HgLa4ZnSe8 (space group I-4) / PET-MAD-S 1.6 (machine-learned potential) / volume: 32.2 Å3/atom
Cd3MgO4 (space group P3m1), ε_[0001] = -1%, uniaxial / LDA / lattice parameter along the a axis: 3.480 Å / cell length c: 11.21 Å / density ρ: 6.011 g cm⁻³ / nearest-neighbor distance averaged over all atoms: 2.084 Å / distance from cadmium to the closest atom in its first coordination shell: 2.148 Å / longest Cd–X distance (X = first-shell neighbor): 2.182 Å
Sn4CuAg3 (space group P-3m1) / PET-OMat-S (machine-learned potential) / elastic tensor component C11: 65.39 GPa / elastic tensor component C12: 65.34 GPa / elastic tensor component C13: 41.73 GPa / elastic tensor component C33: 84.67 GPa / elastic tensor component C44: 22.51 GPa
SnCdMgGeO6 (space group R3), biaxially strained by +3% in the (0001) plane / vdW-DF-cx / volume: 11.8 Å3/atom
Ge2Sb2S5 (space group Cm), ε_[001] = +0.8%, uniaxial / PET-OMAD-S (machine-learned potential) / volume: 22.6 Å3/atom
InAu2 (space group P63/mmc) / r2SCAN / density of states N(E) averaged over approximately EF ± 0.2 eV: 0.277 states/eV per atom
TiSiO4 (space group P-6m2), uniaxial ε_[11-20] = +1%, ε⊥ = 0 / B3LYP / computed bandgap: 5.61 eV
Ni3PdCo2 (space group P3m1), biaxially strained by -3% in the (0001) plane / PET-OMat-S (machine-learned potential) / volume: 11.2 Å3/atom
Cu2NF (space group P-4m2) / PET-MAD-S 1.6 (machine-learned potential) / frequency of the lowest Γ-point optical mode (negative values denote imaginary frequencies): 53.27 1/cm
BiCuSeO (space group P4/nmm) / LDA (remark: doubtful: the gap is so narrow that the bands may be inverted) / hole conductivity effective mass (directional harmonic mean): 0.530 m0 [measured: hole mass = 0.8 m_e (polycrystal, 298 K, density-of-states, undoped, single parabolic band analysis with acoustic phonon scattering, Seebeck and carrier concentration)]
cubic AlSb / r2SCAN+D3(BJ) / G_Hill: 32.62 GPa / E_Hill: 82.36 GPa / elastic tensor component C11: 87.91 GPa / elastic tensor component C12: 42.75 GPa / elastic tensor component C44: 41.74 GPa [measured: shear modulus = 31.9 GPa, Young's modulus = 79.4 GPa (zincblende, isotropic polycrystal average), C11 = 89.4 GPa (cubic ZnS structure), C12 = 44.27 GPa (single crystal, 300 K), C44 = 41.6 GPa (cubic ZnS structure)]
Cu2LiRbTe2 (space group P-3m1) / PBE / enthalpy of formation: -0.56 eV/atom
BiSbTe3, sheet, +3.2% biaxial strain in its plane / PBEsol+D3(BJ) / valence band maximum below the vacuum level: 5.18 eV
ScGe2SbTe5 (space group P3m1) / LDA / volume: 27.7 Å3/atom
CoPt2Al (space group R3m) / PBEsol / magnetic moment: 0.31 μB per atom
Te (space group Pm-3m), at p = 4.5 GPa / MACE-MPA-0 (machine-learned potential) / volume: 29.8 Å3/atom [measured: Te (P3121) at ambient pressure: volume = 34.00 Å³/atom (diffraction)]
Cu3BiS3 (space group R-3) / r2SCAN (remark: doubtful: it includes the strain energy of another functional's geometry) / enthalpy of formation: -0.25 eV/atom [measured: Cu3BiS3 (P212121): formation enthalpy = -210 kJ/mol (at 298 K, by electromotive force measurements)]
B1 GaAs / r2SCAN / density of states N(E) averaged over approximately EF ± 0.2 eV: 0.529 states/eV per atom / mean Fermi velocity ⟨vF⟩: 9.401 10⁵ m/s
CuAuSb (space group P4/nmm) / WC / computed bandgap: 0.00 eV
Hf3CN2 (space group P21/m), biaxially strained by +1% in the (001) plane / PET-OMAD-S (machine-learned potential) / volume: 11.8 Å3/atom
FeO (space group Fm-3m), sheared by +3.38% between the [110] and [001] axes / PBEsol / magnetic moment: 1.99 μB per atom
ZnCl2 (space group Pnnm) / PBEsol / density ρ: 3.717 g cm⁻³ / nearest-neighbor distance averaged over all atoms: 2.389 Å / lattice parameter along the a axis: 5.694 Å / lattice parameter b: 6.066 Å / cell length c: 3.526 Å / mean distance between the zinc site and the 6 closest atoms: 2.455 Å [measured: ZnCl2 (tetragonal): density = 2.91 g/cm³ (298 K)]
Sn3ZrS8 (space group R-3m), biaxially strained by +1.5% in the (0001) plane / PBE / computed minimum vertical band gap: 0.673 eV
VTaMoC3 (space group P3m1) / SevenNet-l3i5 (machine-learned potential) / enthalpy of formation: -0.33 eV/atom
2H-Ag, initial structure: hcp / LDA (VWN) (remark: doubtful: it includes the strain energy of another functional's geometry) / total-energy difference E − E_R-3m: 3.24 meV atom⁻¹
InLi (space group Pm-3m) / PBE / bulk modulus K: 33 GPa [measured: bulk modulus = 46 GPa (β-brass type, high-pressure phase, zero-pressure value from fit)]
CrCoS2Br2, two-dimensional (2D) nanosheet, biaxial in-plane strain ε = +0.8% / PBEsol (remark: doubtful) / E_vac − EF: 5.60 eV
Se (space group P3121) / r2SCAN (remark: doubtful: it relaxed to a cell whose proportions differ from the given one's by over 8%) / average electron effective mass: 0.28 m0
PbRuCa2O6 (space group P4/mmm) / MACE-MPA-0 (machine-learned potential) / frequency of the lowest Γ-point optical mode (negative values denote imaginary frequencies): -188.9 1/cm
Pb4TeSe3 (space group Pm-3m) / PBEsol / volume: 29.5 Å3/atom
zinc-blende CdTe (space group F-43m), biaxially strained by -1.5% in the (001) plane / r2SCAN (remark: without LO-TO splitting) / highest Γ-point phonon frequency: 142 1/cm [measured: unstrained CdTe (F-43m): highest zone-centre phonon = 141 cm⁻¹ (Raman scattering)]
ReWNbS6, two-dimensional (2D) nanosheet / GLLB-SC / computed minimum vertical band gap: 1.897 eV